formula, space group, method, cell volume per atom [Å³ per atom], measured
rhombohedral Li3Ni4O8, R-3, r2SCAN+U, 9, -
tetragonal Nb4Co5Sb5, I-4, r2SCAN, 18, -
monoclinic TeOF2, P21, r2SCAN, 15, volume 15.07 Å³/atom (diffraction)
rhombohedral MgScTi2O6, R3, r2SCAN+rVV10, 11, -
LaAuGe, P63mc, r2SCAN, 24, volume 23.45 Å³/atom (diffraction)
orthorhombic NaFeO3, Pmc21, HSE06, 12, -
triclinic FeNbCl6, P-1, r2SCAN+U, 23, -
orthorhombic Sc3Hg4Si, Immm, r2SCAN, 22, -
tetragonal CsRh5ZnP2, P4/mmm, r2SCAN, 19, -
NaAlGe2O6 clinopyroxene, -, PBE, 12, -
tetragonal AgBaTeF, P4/nmm, r2SCAN, 25, -
rhombohedral Na2BaW2O8, R-3, r2SCAN, 15, -
Li2NiF4, P1, r2SCAN, 10, -
hexagonal Sb2O3, P63, PBE, 28, Sb2O3 (Fd-3m): volume 17.10 Å³/atom (diffraction)
α-Sm2S3, -, PBE, 23, -
tetragonal LiMgBN2, I-4m2, PBE, 13, -
tetragonal SrMnGeSi, I-4m2, r2SCAN, 21, -
HfB2, R-3m, PBE, 11, HfB2 (P6/mmm): volume 9.90 Å³/atom (diffraction)
EuCo2Al9, P6/mmm, PBE, 17, "volume 17.40 Å³/atom (293 K, diffraction)"
tetragonal ordered PtSe0.5S0.5, P-4m2, r2SCAN, 20, -
elpasolite (K2NaAlF6), -, r2SCAN+rVV10, 13, volume 13.36 Å³/atom (diffraction)
triclinic (H2POF)(PF3), P-1, r2SCAN+rVV10, 13, -
orthorhombic LiVF3, Cmc21, r2SCAN+U, 11, -
cubic Dy3Au3Sb4, I-43d, PBE, 25, -
cubic Li2MgAl, Fm-3m, r2SCAN, 17, -
Ba2CoTaO6, R-3m, r2SCAN+U, 13, -
orthorhombic CrSF, Imma, PBE, 17, -
orthorhombic Mn5CoGa2, Pmm2, r2SCAN, 14, -
hexagonal MnNi6Ge4Si2, P6/mmm, PBE, 13, -
cubic ordered KBr0.5Cl0.5, Fd-3m, HSEsol, 33, -
RbLaSe2, R-3m, HSEsol, 33, "volume 33.60 Å³/atom (153 K, diffraction)"
monoclinic Dy4Ni2InGe4, C2/m, PBE, 20, "volume 19.69 Å³/atom (293 K, diffraction)"